Computed values

| Formula | Symmetry | System | Theory | Remark | Result | lab value |
|---|---|---|---|---|---|---|
| GeTe | - | (10-10) film, about 7 Å thick | WC | doubtful: the gap is so narrow that the bands may be crossed or inverted | computed lowest direct band-gap energy E_dir 0.126 eV | - |
| rhombohedral ordered Ta0.5Nb0.5 | R-3m | - | PBE | - | density of states within about 0.4 eV of the Fermi energy 1.299 states/eV per atom | - |
| monoclinic Sn3SSe5 | Cm | - | HSE06 | - | computed VBM–CBM gap 1.42 eV | Sn3SSe5 (alloy, P-3m1): optical gap 1.41 eV (300 K, piezoreflectance) |
| monoclinic HfZrTi4N6 | C2/m | - | MACE-MPA-0 (machine-learned potential) | - | incompressibility 253 GPa | - |
| monoclinic InAlS3 | Cm | 2D sheet, thickness 1 layer | PBE+D3(BJ) | - | formation energy per atom -0.81 eV per atom | - |
| Cs2PtI6 | Fm-3m | Te substituting for I, 16.7% Te | r2SCAN | - | average distance from the dopant site to its nearest neighbor 2.645 Å; atomic volume change ΔΩ/Ω0 -1.824 % | - |
| vacancy-ordered double perovskite Rb2WCl6 | Fm-3m | neutral chlorine vacancy (VCl), simulation box of 36 atoms | r2SCAN | doubtful: the average over energy may be far from the value at the Fermi level itself, and can even change the other way | density of states within about 0.4 eV of the Fermi energy 0.837 states/eV per atom | - |
| beta-manganese(IV) oxide(100) surface | - | 6.7-Å-thick slab | PBEsol | not the ground state | density of states within about 0.2 eV of the Fermi energy 0.378 states/eV per atom; degree of spin polarisation around EF 87.64 %; largest on-site spin moment 2.894 Bohr magnetons | - |
| δ-tungsten mononitride(11-20) surface | - | 10.0-Å-thick slab | PBE | - | work function Φ 4.45 eV | WN (phase not stated): work function 5 eV (capacitor top electrode material) |
| monoclinic ordered Ba0.5Sr0.5TiO3 | Cm | neutral oxygen vacancy (VO) (site 2 of 4), simulation box of 30 atoms | rVV10 | doubtful: the moment doesn't fit the electron count, so bands are partly filled on this k-mesh | net spin magnetization integrated over the cell 1.363 Bohr magnetons; largest on-site spin moment 0.143 Bohr magnetons | - |
| monoclinic KH2N | P21/m | - | r2SCAN | doubtful | hole effective mass mh* harmonically averaged over directions 1.519 m₀ | - |
| orthorhombic TaNb2C3(010) surface | Immm | 4.4-Å-thick slab | rev-vdW-DF2 | doubtful: it includes the strain energy of another functional's geometry | surface energy γ 2.00 J/m^2 | - |
| Ag2CO3 | P21/m | neutral Ag vacancy, 36-atom cell, from the pure elements | PBEsol | - | defect formation energy -0.03 eV | - |
| rhombohedral Al2NP | R3m | - | PBEsol | - | lattice parameter a 3.445 Å; c lattice constant 17.44 Å | - |
| La2Al3In | Pmm2 | - | PBEsol | - | lattice parameter a 3.808 Å; unit-cell edge length b 4.698 Å; c lattice constant 8.156 Å | - |
| KZn2BO3Cl2 | R32 | S substituting for Cl, 1 in 8 | PBEsol | - | substitution energy 3.14 eV | - |
| hexagonal KMo3Se3 | P63/m | phosphorus replacing selenium (PSe), 1-in-12 replacement | PBEsol | - | computed E_LUMO − E_HOMO 0.000 eV | - |
| tetragonal Hf2TiSiO8 | I-4m2 | - | PBE | - | ⟨ε∞⟩ 4.458; n∞ (orientational average) 2.111; birefringence n∥ − n⊥ relative to the optic axis 0.154 | - |
| rock-salt SnP | Fm-3m | (001) surface, 5.6 Å film | PBE | - | mean NN distance 2.687 Å; z_max − z_min of the slab's atomic positions 3.053 Å; shortest interatomic contact 2.687 Å | - |
| trigonal ordered Hf0.25Zr0.25Ti0.5S2 | P3m1 | neutral hydrogen interstitial (H_i), supercell size: 36 atoms, reference: pure elements | MACE-MPA-0+D3(BJ) (machine-learned potential) | - | defect formation energy -0.22 eV | - |
| trigonal PdTeSe | P3m1 | phosphorus replacing selenium (PSe), 11.1% P substitution | PBEsol | - | lattice parameter a 3.900 Å; c lattice constant 4.830 Å; average distance from the impurity site to the 3 nearest atoms 2.447 Å; atomic volume change ΔΩ/Ω0 -1.283 % | - |
| SmSI-type hafnium chloronitride | - | neutral lithium interstitial (Li_i), biaxially strained by +1.6% in the (0001) plane (ordered-cell indices), supercell of 24 atoms | PBE+D3(BJ) | - | maximum displacement of a host atom from its unrelaxed position 0.085 Å | - |
| rutile tungsten(IV) oxide(100) surface | - | 10.0-Å-thick slab | PBE | - | mean NN distance 1.938 Å; z_max − z_min of the slab's atomic positions 10.08 Å; shortest interatomic contact 1.879 Å | - |
| monoclinic ordered Cs2Sb1.5As0.5P | Cm | - | LDA | - | hole effective mass mh* harmonically averaged over directions 0.462 m₀ | - |
| Fe3Ru | Pm-3m | - | r2SCAN | doubtful | density of states within about 0.4 eV of the Fermi energy 1.433 states/eV per atom | - |
| AlN | - | (110) film, about 11 Å thick, with Ga for the outermost Al | PW91 | - | electron affinity χ 3.43 eV | - |
| hexagonal LiZrTa | P63/mmc | - | optB86b-vdW | doubtful: it includes the strain energy of another functional's geometry | formation energy per atom 0.37 eV per atom | - |
| orthorhombic HfTi2N3(001) surface | Immm | 18.5-Å-thick slab | PET-MAD-S 1.6 (machine-learned potential) | - | surface energy γ 3.02 J/m^2 | - |
| trigonal ordered In0.5Ga0.5N | P3m1 | neutral nitrogen vacancy (VN) (site 1 of 6), simulation box of 36 atoms | PBE | - | average outward breathing displacement of the defect's nearest neighbours 0.026 Å; maximum displacement of a host atom from its unrelaxed position 0.321 Å | - |
| TiGe2O6 | C2 | (001) surface, 11.6 Å film | r2SCAN | doubtful: the cells may differ in a second way, such as a distortion that only some of them made, so their differences needn't come from the stated change | computed lowest direct band-gap energy E_dir 4.023 eV | - |
| cubic ordered Al0.75Ga0.25Sb | P-43m | - | PET-OMAD-S (machine-learned potential) | - | cell volume per atom 29.0 Å3/atom | - |
| rhombohedral ordered AlP0.5As0.5 | R3m | - | PBEsol | - | lattice parameter a 3.943 Å; c lattice constant 38.61 Å | - |